* hexagonal magnesium monosulfide (MgS) [P63mc]: PBEsol (remark: without LO-TO splitting) top zone-centre optical mode 394 1/cm; vs experiment: MgS (Fm-3m): highest zone-centre phonon 240 cm⁻¹ (infrared spectroscopy)
* AlB2-type titanium diboride, +2.4% uniaxial strain along [1-100]: PBEsol (remark: without LO-TO splitting) top zone-centre optical mode 878 1/cm
* Heusler ScPd2Sn [Fm-3m]: PET-OMAD-S (machine-learned potential) (remark: without LO-TO splitting) top zone-centre optical mode 210 1/cm
* trigonal Al3PSb2 [P3m1]: PET-OMAD-S (machine-learned potential) (remark: without LO-TO splitting) top zone-centre optical mode 407 1/cm
* dyscrasite (Ag3Sb) [Pmm2]: LDA (remark: without LO-TO splitting) top zone-centre optical mode 171 1/cm
* rock-salt titanium(IV) carbide [Fm-3m]: PBE (remark: without LO-TO splitting) top zone-centre optical mode 515 1/cm
* cubic intermetallic PtCu3 [Pm-3m], +2.4% uniaxial strain along [001]: r²SCAN (remark: without LO-TO splitting) top zone-centre optical mode 233 1/cm
* cubic sodium antimony hexafluoride (NaSbF6) [Fm-3m]: PBEsol (remark: without LO-TO splitting) top zone-centre optical mode 649 1/cm
* rock-salt hafnium(III) nitride [Fm-3m], +3% biaxial strain in the (001) plane, other dimensions held: PBEsol (remark: without LO-TO splitting) top zone-centre optical mode 498 1/cm
* monoclinic Ga2AlP2N [Cm]: PET-OMat-S+D3(BJ) (machine-learned potential) (remark: without LO-TO splitting) top zone-centre optical mode 667 1/cm
* Pb2SSe [P3m1]: PBEsol (remark: without LO-TO splitting) top zone-centre optical mode 193 1/cm
* alpha-CsCl [Pm-3m], at 6 GPa: PET-OMAD-S (machine-learned potential) (remark: without LO-TO splitting) top zone-centre optical mode 154 1/cm; vs experiment: CsCl (Pm-3m): highest zone-centre phonon 101 cm⁻¹ (film, far-infrared transmission)
* chalcopyrite copper gallium ditelluride: PBEsol (remark: without LO-TO splitting) top zone-centre optical mode 205 1/cm
* zinc-blende ZnS [F-43m], +2.4% biaxial strain in the (001) plane, other dimensions held: SevenNet-0 (machine-learned potential) (remark: without LO-TO splitting) top zone-centre optical mode 219 1/cm; vs experiment: unstrained ZnS (F-43m): highest zone-centre phonon 277.5 cm⁻¹ (16 K, Raman scattering)
* hexagonal titanium niobium nitride TiNb2N3 [P-6m2]: PBE (remark: without LO-TO splitting) top zone-centre optical mode 607 1/cm
* trigonal ordered Mg0.5Zn0.5Se [P3m1]: PET-OMAD-S (machine-learned potential) (remark: without LO-TO splitting) top zone-centre optical mode 288 1/cm
* cubic intermetallic LiRhAl2 [Fm-3m]: PBEsol (remark: without LO-TO splitting) top zone-centre optical mode 455 1/cm
* fluorite-type platinum dialuminide [Fm-3m], +4.5% biaxial strain in the (110) plane, other dimensions held: PBEsol (remark: without LO-TO splitting) top zone-centre optical mode 254 1/cm
* orthorhombic scandium gallium nitride Sc2GaN3 [Immm]: PBEsol (remark: without LO-TO splitting) top zone-centre optical mode 595 1/cm
* tetragonal ordered Hf0.5Ti0.5C [P4/mmm]: PET-OMat-S (machine-learned potential) (remark: without LO-TO splitting) top zone-centre optical mode 632 1/cm
* tetragonal tantalum titanium niobium nitride TaTiNbN3 [I4mm]: MACE-MPA-0 (machine-learned potential) (remark: without LO-TO splitting) top zone-centre optical mode 528 1/cm
* NbPt [P63/mmc]: PBEsol (remark: without LO-TO splitting) top zone-centre optical mode 218 1/cm
* orthorhombic Ta2MoCN2 [Amm2]: r²SCAN (remark: without LO-TO splitting) top zone-centre optical mode 763 1/cm
* rhombohedral ordered Ga0.25Sc0.25In0.5N [R-3m]: PET-OMAD-S (machine-learned potential) (remark: without LO-TO splitting) top zone-centre optical mode 601 1/cm